Computed values

Calculations on a (0 1 0)-oriented monoclinic In2Ga2PAs3 surface (No. 8) (film thickness 8.2 Å) with DFT (PBEsol) yield a surface energy of 0.55 J m⁻².

Calculations on a (001) film of Mg2ZnO3 (roughly 9 Å in thickness, a {110} face of the cubic parent, outermost magnesium substituted with calcium) with DFT-LDA yield a calculated minimum vertical band gap of 1.428 eV.

Calculations on 2H-TaS2 with DFT (PBEsol) yield a D(E) averaged from about 0.2 eV below to about 0.2 eV above EF of 0.742 states/eV per atom.

Calculations on a neutral tellurium vacancy in tetragonal Y2O2Te (No. 139) (simulation box of 25 atoms) with r2SCAN meta-GGA yield an average outward breathing displacement of the defect's nearest neighbours of -0.038 Å and a largest displacement magnitude among host-lattice atoms of 0.261 Å.

Calculations on neutral interstitial germanium in hexagonal FeGe (No. 191) (36-atom supercell, Ge-rich conditions) with r2SCAN meta-GGA (remark: doubtful: it includes the strain energy of another functional's geometry) yield an E_form of 1.19 eV.

Calculations on orthorhombic MgZnCd2O4 (No. 38) with DFT (PBEsol) yield a mean separation ⟨d⟩ between cadmium and its 4 closest neighbors of 2.190 Å.

With DFT-LDA, we obtain for cubic ordered Ta3Sn0.5Ge0.5 (No. 200) (remark: doubtful) a D(E) averaged from about 0.4 eV below to about 0.4 eV above EF of 0.895 states/eV per atom.

Calculations on a sheet of trigonal Pt4O4SeS3 (No. 156) (1L nanosheet) with DFT-LDA (remark: doubtful: it includes the strain energy of another functional's geometry) yield a formation enthalpy of -0.42 eV atom⁻¹.

Calculations on a (0 0 1)-oriented pyrite-type CdS2 surface (film thickness 15.7 Å) with HSE06@PBE yield an E_vac − E_VBM of 5.53 eV.

With HSE06 hybrid DFT, we obtain for a chromium substitutional on manganese in monoclinic MgMnO2 (No. 12) (on 1 of 8 sublattice sites) (remark: doubtful) a calculated max. energy gap near EF of 1.654 eV.

As measured, NaAgO (I-4m2) has a volume of 17.37 Å³/atom (diffraction). With MACE-MPA-0 (machine-learned potential), we obtain for cubic NaAgO (No. 216) a V/N of 15.7 Å³ per atom.

Calculations on the (1 1 0) surface plane of diamond (C) (5.0 Å thick hydrogen-passivated film) with DFT-LDA yield an E_vac − E_CBM of 0.82 eV.

Measurements on CdO (Fm-3m) find a mean surface energy of 0.5 J/m² (rough surface enthalpy from heat of dissolution of powder, heat of solution calorimetry). With r2SCAN+D4, we obtain for a (1 1 0)-oriented zinc blende CdO surface (film thickness 5.5 Å) (remark: doubtful: it includes the strain energy of another functional's geometry) a surface energy of 1.01 J m⁻².

With optB88-vdW, we obtain for the (0001) surface of Pt2Si3 (P63/mmc) (18.1 Å film) (remark: doubtful: it includes the strain energy of another functional's geometry) a surface energy of 1.23 J m⁻².

With DFT (PBE), we obtain for a (1 0 0)-oriented tetragonal NbSiAs surface (No. 129) (film thickness 8.8 Å) an average nearest-neighbor distance ⟨dNN⟩ of 2.585 Å, a slab thickness between the outermost nuclei of 7.008 Å and a minimum atomic pair distance r_min of 2.453 Å.

With HSE06 hybrid DFT, we obtain for an arsenic substitutional on selenium in rhombohedral Cd3BeS3Se (No. 160) (on 1 of 4 sublattice sites) a calculated max. energy gap near EF of 1.453 eV, a calculated gap between the highest occupied and lowest unoccupied levels of 0.122 eV, a net spin magnetization integrated over the cell of 1 μB and a maximum local spin moment of 0.280 μB.